Computed values

## cubic Ti3AlC in Pm-3m
PBEsol results
atomic volume: 14.2 Å³ per atom

## MgSc2Zr in P4mm
WC results
atomic volume: 22.8 Å³ per atom

## Tl3H2Cl in Immm, at 1.5 GPa
HSE06 results
atomic volume: 21.4 Å³ per atom

## tetragonal Nb2Ru in I4/mmm
r2SCAN results
atomic volume: 16.5 Å³ per atom

## tetragonal HfNbZn6 in P4/mmm
PET-OMat-S (machine-learned potential) results
atomic volume: 15.9 Å³ per atom

## HfFe4Au in F-43m
HSE06 results
atomic volume: 14.6 Å³ per atom

## rhombohedral CdLuAsS in R3m
PET-MAD-S 1.6 (machine-learned potential) results
atomic volume: 28.2 Å³ per atom

## Ta3Ga in Pm-3n
MACE-MPA-0 (machine-learned potential) results
atomic volume: 16.7 Å³ per atom

## LiCdPTe4 in I-4
PET-OMat-S (machine-learned potential) results
atomic volume: 35.4 Å³ per atom

## trigonal ordered Cs1.5Na0.5Mo0.5W0.5O4 in P3m1, (0001) in-plane biaxial strain of +0.5%
r2SCAN results
atomic volume: 20.7 Å³ per atom

## TiNb3CN3 in Pm-3m
SevenNet-l3i5 (machine-learned potential) results
atomic volume: 10.8 Å³ per atom

## ZnO
PBEsol results
atomic volume: 11.8 Å³ per atom
lab value: volume = 11.90 Å³/atom (293 K, diffraction)

## Ag2Ni2AsP in P4mm
PET-OMat-S (machine-learned potential) results
atomic volume: 15.3 Å³ per atom

## tetragonal LaPtIrP2 in I-4m2
PET-OMAD-S (machine-learned potential) results
remark: doubtful: it relaxed to a cell whose proportions differ from the given one's by over 8%
atomic volume: 16.7 Å³ per atom

## monoclinic Zr3Te2S2Se2 in Cm
LDA results
atomic volume: 24.7 Å³ per atom

## chalcopyrite AgAlS2 in I-42d
HSE06 results
atomic volume: 21.4 Å³ per atom
lab value: volume = 20.80 Å³/atom (diffraction)